| Formula | Symmetry | experiment | Functional | Remark | Result |
|---|---|---|---|---|---|
| ordered FrI0.5Br2.5 | C2/m, no. 12 | - | r2SCAN+rVV10 | - | calculated least direct gap 2.02 eV |
| LiSrF3 | R-3c, no. 167 | - | r2SCAN0 | - | calculated least direct gap 11.30 eV; density 4.52 g/cm³; energy above competing phases 37 meV/atom |
| PbGeF4 | P4/nmm | - | HSE06 hybrid DFT | - | calculated least direct gap 4.95 eV |
| CuNb4C2S4 | P3m1 | - | r2SCAN+rVV10 | - | volume 15.2 Å³ per atom |
| Li5Te2Cl | P3m1, no. 156 | - | HSEsol | - | magnetic moment 0.00 μB per atom |
| Hf3As | C2/c, no. 15 | volume = 19.83 Å³/atom (diffraction) | r2SCAN meta-GGA | - | volume 19.9 Å³ per atom |
| FeThI5Br | Cc, no. 9 | - | r2SCAN+U | the magnetic order is undecided | magnetic moment 0.50 μB per atom |
| CsFeCrTe2 | I-4m2, no. 119 | - | r2SCAN+rVV10 | - | volume 29.7 Å³ per atom |